Computed values

Crystal	Symmetry	Theory	Volume [A^3/atom]	lab value
Hf2Rh2In	P4/mbm, No. 127	PET-MAD-S 1.6 (machine-learned potential)	18.3	-
AuAg	Pmma	PBEsol	16.8	-
Rb2ZrBr3Cl3	Fmm2, No. 42	LDA	28.1	-
plattnerite (lead dioxide)	-	PBEsol	14.2	volume 13.88 Å³/atom (diffraction)